Computed values

PBEsol gives ordered SrSe0.5S0.5 (No. 123) a theoretical density of 4.200 g/cc, an average nearest-neighbor distance of 3.047 angstrom, an average distance between Se and its 6 nearest neighbours of 3.047 angstrom and an average distance between S and its 6 nearest neighbours of 3.047 angstrom. r2SCAN predicts that SnGe2N4 (No. 9) has a lattice parameter a of 6.947 angstrom, a b of 10.07 angstrom, a c lattice constant of 6.069 angstrom and a conventional unit cell angle β of 124.4 degrees. PBE gives a neutral native S interstitial in ordered SnS1.75Se0.25 (No. 160) (24-atom cell) a theoretical largest E_g near the Fermi energy of 0.404 eV and a theoretical occupied-unoccupied gap of 0.404 eV. rSCAN predicts that wurtzite InSb has a theoretical occupied-unoccupied gap of 0.069 eV. r2SCAN predicts that Fe3CoNi4B4 (Amm2) has an average distance between Co and its 15 nearest neighbours of 2.468 angstrom. optB86b-vdW gives a freestanding sheet of GaSe (No. 187) (2 layers) a CBM depth below vacuum of 4.19 eV. As measured, GaSe (phase not stated) has an electron affinity of 3.35 eV. PBE predicts that ordered NiCl1.5Br0.5 (No. 12) (remark: doubtful: it includes the strain energy of another functional's geometry) has a formation energy per atom of -0.69 eV/atom. PBE+D3(BJ) predicts that a sheet of 1T-TiSe2 (P-3m1) (1 layer) has a cleaving energy of 0.56 J/m^2. SevenNet-0 (machine-learned potential) predicts that Hf2ZrCN2 (Imm2) has a shear modulus (VRH average) of 113.8 GPa and a modulus of elasticity (Hill average) of 295.1 GPa. PBEsol gives MgLu (11-20) (No. 187) (8.2 Å film) a theoretical energy band gap of 0.00 eV. LDA predicts that Li2SiO3 (No. 36) has an average volume per atom of 9.3 Å³/atom. Experimentally, it has a volume of 9.83 Å³/atom (298 K, diffraction). HSE06@PBE predicts that fergusonite LaNbO4 (010) (No. 15) (17.1 Å film) has a theoretical energy band gap of 5.55 eV. As measured, bulk LaNbO4 (monoclinic fergusonite, C2/c) has a band gap of 4.35 eV (powder, UV-vis diffuse reflectance). PBE gives Al5PAs3Sb (010) (No. 44) (8.2 Å film) an average nearest-neighbor distance of 2.454 angstrom, a slab thickness d between the centres of the outermost atoms of 6.893 angstrom and a minimum distance between any two atoms of 2.354 angstrom. HSE06@PBE predicts that InP (110) (6.2 Å film) has an ionization potential of 5.59 eV. Experiment gives it an ionisation energy of 5.85 eV ((110) face, photoemission). LDA predicts that B2 NiAl (110) (12.2 Å film) has a density of states within about 0.2 eV of the Fermi energy of 0.438 states/eV per atom. PBEsol+D3(BJ) predicts that antifluorite Mg2Sn (111) (No. 225) (3.9 Å film) has an ionization potential of 3.72 eV. HSE06@PBE predicts that a freestanding sheet of Sn2Ge2SSe3 (No. 6) (1 layer) (remark: doubtful) has an ionization potential of 4.94 eV. LDA predicts that L12 FeNi3 (No. 221) has a density of states within about 0.4 eV of the Fermi energy of 0.961 states/eV per atom, a degree of spin polarisation around E_F of -53.49 % and a maximum local spin moment of 2.748 Bohr magnetons. Experimentally, it has an ordered moment of 3.1 μB (single crystal, for Fe, 300 K, atomically ordered, neutron scattering). PBEsol predicts that 6H-ZnS (10-10) (No. 186) (10.8 Å film) has a CBM depth below vacuum of 4.00 eV. When ZnS (phase not stated) is measured, the electron affinity is 3.9 eV (300 K). LDA predicts that Zn substituting for In in hexagonal InGaO3 (P63/mmc) (1 in 6) has a lattice parameter a of 3.281 angstrom, a c lattice constant of 11.90 angstrom, a ⟨d_NN⟩ (dopant site, 6-fold coordination) of 2.085 angstrom and a relative variation of the volume per atom of -1.526 %. PBE gives wurtzite CuCl (10-10) (6.6 Å film) (remark: doubtful: the cells may differ in a second way, such as a distortion that only some of them made, so their differences needn't come from the stated change) a CBM depth below vacuum of 4.02 eV. LDA gives hexagonal CdTe (10-10) (4.0 Å film) an ionization potential of 5.64 eV. In experiments on CdTe (F-43m), the ionisation energy is 5.8 eV. PBE gives ordered Sn0.75Si0.25 (11-20) (No. 156) (6.6 Å film, hydrogen-capped) a CBM depth below vacuum of 3.44 eV. rev-vdW-DF2 gives ZrSSe (No. 156) a lattice parameter a of 3.711 angstrom, a c lattice constant of 6.003 angstrom, a theoretical density of 4.690 g/cc, an average nearest-neighbor distance of 2.608 angstrom and an avg. interlayer spacing of 6.003 angstrom.